Computed values

* PtAu in P-6m2, no. 187, -1% uniaxial strain along [0001]: r²SCAN volume 16.4 Å³ per atom
* Cu₂Nb₄O₁₁ in C2/m, no. 12: SevenNet-0+D3(BJ) (machine-learned potential) volume 14.1 Å³ per atom
* CoFe in P-6m2, no. 187, -1% uniaxial strain along [0001]: MEAM (force field) volume 11.4 Å³ per atom [measured: unstrained CoFe (Pm-3m): volume = 11.66 Å³/atom (diffraction)]
* MnFe₅ in P2/m, no. 10, -0.5% biaxial strain in the (010) plane: PET-OMat-S (machine-learned potential) volume 11.2 Å³ per atom
* Ca₂NCl in R-3m, no. 166, -2% uniaxial strain along [0001]: PET-OMAD-S (machine-learned potential) volume 18.2 Å³ per atom
* anatase-type SnO₂: r²SCAN volume 13.6 Å³ per atom [measured: SnO2 (P42/mnm): volume = 11.91 Å³/atom (diffraction)]
* FeSb in P6₃/mmc, no. 194: r²SCAN (remark: doubtful) volume 18.5 Å³ per atom
* CoNi₃GeSi₃ in Pm, no. 6, +1% biaxial strain in the (010) plane: PBEsol volume 12.1 Å³ per atom
* Zr₃GeO₈ in R-3m, no. 166: SevenNet-0 (machine-learned potential) volume 10.9 Å³ per atom [measured: Zr3GeO8 (I-42m): volume = 10.91 Å³/atom (diffraction)]
* Rb₂CO₃ in P6₃/mcm, no. 193: MACE-MPA-0 (machine-learned potential) volume 17.9 Å³ per atom [measured: Rb2CO3 (P21/c): volume = 17.97 Å³/atom (diffraction)]
* D019 V₃Sn, at 2 GPa: PBEsol volume 14.8 Å³ per atom [measured: V3Sn (P63/mmc) at ambient pressure: volume = 15.99 Å³/atom (diffraction)]
* Na₂TaNbO₆ in R3, no. 146: PBE volume 12.3 Å³ per atom